compound & symmetry & case & theory & remark & V/N [Å³ per atom] & experimental value \\
\hline
BeAu2 & I4/mmm & - & GGA-PBE & - & 15 & - \\
GeSn2C3 & P3m1 & external pressure of 6 GPa & rev-vdW-DF2 & - & 14 & - \\
HfTi2V2N5 & Immm & - & GFN1-xTB (tight binding) & - & 9 & - \\
CuCo2 & P-3m1 & - & PET-OMat-S (machine-learned potential) & - & 11 & - \\
Ge2ZrTiO6 & I4mm & - & DFT-LDA & - & 13 & - \\
ordered Ge0.3Si0.7 & R3m & +1.5% biaxial strain parallel to (0001) & Tersoff (force field) & - & 21 & - \\
ZrGeO4 & P-4m2 & external pressure of 12 GPa & MACE-MPA-0 (machine-learned potential) & - & 10 & ZrGeO4 (I41/a) at ambient pressure: volume = 10.41 Å³/atom (diffraction) \\
CoPt2Cu2 & R3m & +1.5% uniaxial strain along [11-20] & PET-OMat-S (machine-learned potential) & - & 14 & - \\
Mo2Se3Te & P-3m1 & - & DFT-LDA & - & 21 & - \\
K2AgF4 & C2/m & - & GGA-PBE & - & 18 & K2AgF4 (Cmce): volume = 17.95 Å³/atom (200 K, diffraction) \\
Ni2CdZnO4 & Cm & - & MACE-MPA-0 (machine-learned potential) & not the ground state; doubtful: it relaxed to a cell whose proportions differ from the given one's by over 8% & 13 & - \\
Co2OS & P-6m2 & at 10 GPa & GGA-PBE & - & 10 & - \\
CrMoN2 & P-3m1 & - & MACE-MPA-0 (machine-learned potential) & - & 9 & - \\
ordered Ta0.4Nb0.6As & C2/m & external pressure of 3 GPa & PET-MAD-S 1.6 (machine-learned potential) & - & 18 & - \\
La5ScO9 & R3 & - & GGA-PBE & - & 16 & - \\
HfPtS4 & P2/m & - & r²SCAN+D3(BJ) & - & 20 & - \\
ordered Cd0.5Zn0.5Te & P3m1 & - & GGA-PBE & - & 33 & - \\
Zr2MoWFe8 & P3m1 & - & GGA-PBEsol & doubtful & 13 & - \\
In4GaAlN6 & Cm & - & GGA-PBEsol & - & 14 & - \\
NbW2Mo2Si10 & Fmmm & - & PET-OMAD-S (machine-learned potential) & - & 14 & - \\
SrCaRu2O6 & I-42m & -2.4% biaxial strain parallel to (001) & GGA-PBE & - & 12 & - \\
Cd2ZnTe3 & Cm & +0.5% uniaxial deformation along [001] & Stillinger-Weber (force field) & - & 32 & - \\
alpha-quartz SiO2 & - & - & SevenNet-l3i5 (machine-learned potential) & - & 13 & volume = 12.57 Å³/atom (diffraction) \\
CoNi4Si10 & Immm & +1.2% biaxial strain parallel to (001) & PET-OMat-S (machine-learned potential) & - & 13 & - \\